A 2D slab of CrVI<sub>6</sub> was studied in GGA-PBEsol, where its maximum spin magnetic moment on a single atom equals 2.981 μ_B.
V<sub>2</sub>Fe<sub>2</sub>CoO<sub>8</sub> in Cmce, no. 64 was studied in PBE+U, where its maximum spin magnetic moment on a single atom equals 3.720 μ_B.
Sn<sub>2</sub>CrNaO<sub>6</sub> in C2/c, no. 15 was studied in PBE+U, where its maximum spin magnetic moment on a single atom equals 2.970 μ_B.
Within PBE+U, TaCrSr<sub>3</sub>O<sub>7</sub> in I4mm, no. 107 is found to have a maximum spin magnetic moment on a single atom of 2.870 μ_B.
Within r²SCAN, Ag2CdVF8 in No. 82 is found to have a maximum spin magnetic moment on a single atom of 1.080 μ_B.
NiSrGeO<sub>4</sub> in Pnma, no. 62 was studied in r²SCAN, where its maximum spin magnetic moment on a single atom equals 1.690 μ_B.
Fe<sub>3</sub>KF<sub>10</sub> in Pma2, no. 28 was studied in PBE+U, where its maximum spin magnetic moment on a single atom equals 4.430 μ_B.
Within GGA-PBEsol, rhombohedral FeBiO<sub>3</sub> (+3% isotropic strain within the (0001) plane) is found to have a maximum spin magnetic moment on a single atom of 3.647 μ_B and an average in-plane normal stress (+ tensile, − compressive) of 8.534 GPa. In the lab, FeBiO3 (R3c) shows an ordered moment of 3.9 μB (for Fe, give or take 0.2, including the spin that spreads onto neighbouring oxygen, at 5 K, by inelastic neutron scattering, on a single crystal).
Within GGA-PBE, Co<sub>4</sub>CdMgO<sub>6</sub> in P3m1, no. 156 (+2.25% isotropic strain within the (0001) plane) is found to have a maximum spin magnetic moment on a single atom of 2.557 μ_B, an E<sub>strain</sub> of 6.580 meV per atom and an average in-plane normal stress (+ tensile, − compressive) of 3.635 GPa.
Mg<sub>4</sub>MnS<sub>5</sub> in P3m1, no. 156 was studied in GGA-PBE, where its maximum spin magnetic moment on a single atom equals 4.169 μ_B and its directionally averaged hole effective mass (harmonic mean) equals 0.626 m_0.
MnHfPb<sub>2</sub>O<sub>6</sub> in P4mm, no. 99 was studied in PBE+U, where its maximum spin magnetic moment on a single atom equals 3.290 μ_B.
Pb<sub>4</sub>Co<sub>4</sub>Hf<sub>3</sub> in Immm, no. 71 was studied in GGA-PBE, where its maximum spin magnetic moment on a single atom equals 0.000 μ_B.
MnCl2 in Fm-3m was studied in LDA+U (remark: not the ground state), where its maximum spin magnetic moment on a single atom equals 4.606 μ_B.
Ni<sub>8</sub>YEuMg<sub>2</sub> in R3m, no. 160 was studied in PBE+U, where its maximum spin magnetic moment on a single atom equals 6.670 μ_B.
Within PBE+U, Cr<sub>2</sub>KCsF<sub>8</sub> in P4/nmm, no. 129 is found to have a maximum spin magnetic moment on a single atom of 2.900 μ_B.
Within GGA-PBE, Nb8MnOs6 in Cmm2 is found to have a maximum spin magnetic moment on a single atom of 2.170 μ_B.